Simulation summary

Within HSE06, silver aluminum oxide (AgAlO2) (Pna21) is found to have a lattice parameter a of 5.451 Å, a lattice constant b of 6.976 Å and a cell length c of 5.406 Å. When AgAlO2 (Pna21) is measured, a = 5.431, b = 6.98, c = 5.375 Å (diffraction, on the paper's own axes).
Within PBEsol, BeAg2SiTeSe3 (P1) is found to have a m_e* of 0.13 m₀.
the rhombohedral V2O3 (10-11) surface (6.0 Å thick layer) was studied in HSE06, where its calculated E_gap equals 1.01 eV. Experiment gives bulk V2O3 (monoclinic, antiferromagnetic insulator, C2/c) a band gap of 0.75 eV (single crystal, optical conductivity).
Within LDA, the L21 YAg2In (110) surface (9.7 Å thick layer) is found to have a density of electronic states g(E) within roughly 0.2 eV on either side of the Fermi level of 0.616 states/eV per atom.